Computed values

## B2 HfRu (Pm-3m, No. 221)
r2SCAN results
E_form: -0.9 eV/atom
measured: formation enthalpy = -183.6 kJ/mol, or -0.9514 eV/atom (calorimetry)

## LuIn3 (Pm-3m)
PBEsol results
bulk modulus B_0: 63 GPa

## orthorhombic ordered Mg0.25Cd0.75S (Amm2, No. 38)
PBE results
computed smallest direct gap: 1.456 eV

## InGaAlAs3 (P3m1)
PBE+D2 results
cell volume per atom: 24 Å3/atom

## hexagonal NbWCo6 (P-6m2, No. 187), +1.2% biaxial strain in the (0001) plane
PBEsol results
lattice constant a: 5.127 angstrom
unit cell dimension c: 4.032 angstrom
crystal density: 11.40 g cm⁻³
average nearest-neighbor distance: 2.467 angstrom
shortest bond length from Nb to its first coordination sphere: 2.549 angstrom
first-shell Nb bond distance (max.): 2.564 angstrom

## rutile HfO2, at 6 GPa
PBE results
relative volume change: -2.655 %

## cubic Nb (Im-3m, No. 229)
PBE results
density of electronic states g(E) within roughly 0.2 eV on either side of the Fermi level: 1.540 states/eV per atom
average v_F: 5.526 10⁵ m/s

## Ti3Pd3GeSi2 (P-62m)
PET-OMat-S (machine-learned potential) results
E_form: -0.8 eV/atom

## trigonal ordered CdS0.5Te0.5 (P3m1, No. 156), P3m1 order with 12% unlike pairs
r2SCAN results
E_form: -0.6 eV/atom

## tetragonal CuZnCr4O8 (I-4m2, No. 119), +3.6% biaxial strain in the (100) plane
PBEsol results
computed band gap E_g: 0.0 eV

## Li2ZnCdP2 (P-4m2), +1% uniaxial strain along [100]
CHGNet 0.3.0 (machine-learned potential) results
remark: without LO-TO splitting
highest Γ-point phonon frequency: 298 cm-1

## Cd5Hg3Te8 (Pm), Pm order with 54% unlike pairs
PET-OMat-S (machine-learned potential) results
energy relative to the Pm ordering with 33% unlike pairs: 1.202 meV atom⁻¹